DFT results

Compound	Symmetry	Functional	Remark	Formation energy from the elements [eV per atom]	observed
C15 Fe<sub>2</sub>Y	Fd-3m	r²SCAN	-	0.05	-
CrB-type NiPr	-	optB86b-vdW	-	-0.31	formation enthalpy = -56.2 kJ/mol, or -0.291 eV per atom (by direct synthesis calorimetry)
MnP-type CoP	-	optB88-vdW	-	-0.55	formation enthalpy = -35 kcal/mol (298 K)
orthorhombic HgTlCl<sub>3</sub>	Pnma	vdW-DF-cx	-	-0.89	-
tetragonal Mn<sub>2</sub>BaSb<sub>2</sub>	I4/mmm	LAK	-	-0.66	-
α-BaZn2As2	Pnma	HSEsol	-	-0.83	-
rhombohedral BaLiB<sub>9</sub>O<sub>15</sub>	R-3c	GGA-PBE	-	-2.53	-
Li2In2GeSe6	Cc	BLYP	-	-0.73	-
triclinic Ta<sub>2</sub>Tl<sub>4</sub>S<sub>11</sub>	P-1	PBE0	-	-0.66	-
orthorhombic BaV<sub>2</sub>O<sub>6</sub>·H<sub>2</sub>O	P2<sub>1</sub>2<sub>1</sub>2<sub>1</sub>	PBE0	-	-2.33	-
rock-salt LaP	-	MS2	-	-1.66	formation enthalpy = -72.2 kcal/mol, or -1.57 eV/atom (NaCl type)
double perovskite Cs2NaFeCl6	Fm-3m	r2SCAN+U+rVV10	-	-1.85	-
orthorhombic SiS2	Ibam	vdW-DF-cx	-	-0.66	formation enthalpy = -250.6 kJ/mol, or -0.8658 eV/atom (298 K)
CdI2-type MgI2	P-3m1	B3LYP	it relaxed far from the starting structure	-1.25	formation enthalpy = -364.1 kJ/mol, or -1.258 eV/atom (quoted from a thermochemical compilation)
orthorhombic GaLiSe<sub>2</sub>	Pna2<sub>1</sub>	r²SCAN	-	-1.06	-
wulfenite (MoPbO<sub>4</sub>)	-	r²SCAN	-	-1.97	formation enthalpy = -1051.9 kJ/mol, or -1.817 eV/atom (wulfenite, 298.15 K)
Heusler Ni2TiGa	Fm-3m	rev-vdW-DF2	-	-0.55	formation enthalpy = -170 kJ/mol (298 K, direct reaction calorimetry)
NaTl-type AlLi	-	r2SCAN+rVV10	-	-0.19	formation enthalpy = -13 kcal/mol, or -0.282 eV/atom (298 K)
monoclinic SrHI<sub>3</sub>O<sub>9</sub>	P2<sub>1</sub>/c	vdW-DF3-opt2	-	-1.01	-
orthorhombic Lu<sub>7</sub>CsSe<sub>11</sub>	Cmce	rev-vdW-DF2	-	-1.82	-
tetragonal Ru<sub>2</sub>Ge<sub>3</sub>	P-4c2	BEEF-vdW	-	-0.29	-
C15 ZrFe2	Fd-3m	vdW-DF-cx	-	-0.31	formation enthalpy = -75 kJ/mol (give or take 0.021, at 298 K, from a review of thermodynamic studies)
orthorhombic Cu<sub>3</sub>Bi<sub>6</sub>S<sub>10</sub>I	Pnma	r2SCAN+D3	-	-0.40	-
orthorhombic FeErO<sub>3</sub>	Pnma	HSE	-	-2.79	formation enthalpy = -1397 kJ/mol, or -2.896 eV/atom (compiled experimental thermochemistry)
tetragonal SnTiRh<sub>2</sub>	I4/mmm	optB86b-vdW	-	-0.74	-
Th3Si2	P4/mbm	vdW-DF-cx	-	-0.68	formation enthalpy = -279.6 kJ/mol (298 K)
tetragonal LaB<sub>4</sub>	P4/mbm	r2SCAN+rVV10	-	-0.64	-
triclinic K<sub>2</sub>B<sub>4</sub>O<sub>7</sub>	P-1	GGA-PBE	-	-2.39	K2B4O7 (phase not stated): formation enthalpy = -796.9 kcal/mol (polycrystal, 298 K, solution calorimetry)
L12 ScAl3	Pm-3m	GGA-PBE	-	-0.46	formation enthalpy = -0.451 eV/atom (L12 ordered cubic, 300 K)
orthorhombic ScSmO<sub>3</sub>	Pnma	HSE	-	-3.67	-
orthorhombic FeLuO<sub>3</sub>	Pnma	r2SCAN+D3	-	-2.81	-
monoclinic NaAsS<sub>2</sub>	P2<sub>1</sub>/c	vdW-DF2	-	-0.73	-